Simulation summary

scandium(III) selenide (R-3m); HSE06+D3; volume: 24.5 Å³/atom
TiCo2Al5 (I4/mmm); HSE12s; volume: 13.4 Å³/atom
FrLuS2 (P63/mmc); PET-MAD-S 1.6 (machine-learned potential); volume: 28.7 Å³/atom
Sc3UCo6Ge2 (P3m1); AM05; volume: 13.6 Å³/atom
Sc3AlN4 (P-43m); optB86b-vdW; volume: 13.4 Å³/atom
Ag2SiSe3 (Cmc21); SevenNet-l3i5 (machine-learned potential); volume: 25.4 Å³/atom
W6CoNi3Al6 (P-6); DFT-PBEsol; volume: 14.3 Å³/atom
Ba4HfRu3O12 (R-3m); MACE-MPA-0 (machine-learned potential); volume: 14.5 Å³/atom
ordered FeAsTe0.75Se0.25 (P1); DFT-r2SCAN; volume: 17.4 Å³/atom
Ni6Ag2SnPb11 (Pm); DFT-PBEsol; volume: 21.8 Å³/atom
ZrTaPtGe2 (Cm); DFT-HSE06; volume: 17.0 Å³/atom
indium niobate (C2/m); DFT-PBEsol; volume: 14.2 Å³/atom; vs measured: InNbO4 (P2/c): volume = 11.96 Å³/atom (diffraction)
AuAg2In2 (Fmm2); DFT-r2SCAN; volume: 20.0 Å³/atom
RhNiP (P-62m); SevenNet-0 (machine-learned potential); volume: 12.2 Å³/atom
Sr2CoPtO6 (I4/m); MACE-MPA-0 (machine-learned potential) (remark: doubtful: it relaxed to a cell whose proportions differ from the given one's by over 8%); volume: 12.6 Å³/atom
ordered Sn2.5Ge0.5N4 (R-3m); DFT-PBEsol; volume: 12.7 Å³/atom
MnCr2Co6Ge3 (C2/m); PET-OMat-S (machine-learned potential); volume: 11.9 Å³/atom
Al4Co4Ni4CuAg3 (Immm); DFT-PBEsol; volume: 12.2 Å³/atom
MoNiB2 (P21/m); MACE-MPA-0 (machine-learned potential); volume: 9.2 Å³/atom
magnesium indium telluride (Ama2); DFT-PBEsol; volume: 34.6 Å³/atom
MgSbTe2Br (C2/m); AM05; volume: 31.8 Å³/atom
CaMg2CdSe4 (I4/mmm); DFT-r2SCAN; volume: 22.8 Å³/atom
Zr2AuAg (I4/mmm); PET-MAD-S 1.6 (machine-learned potential); volume: 19.6 Å³/atom
Pb8Se3S3Te2 (F222); DFT-r2SCAN; volume: 29.9 Å³/atom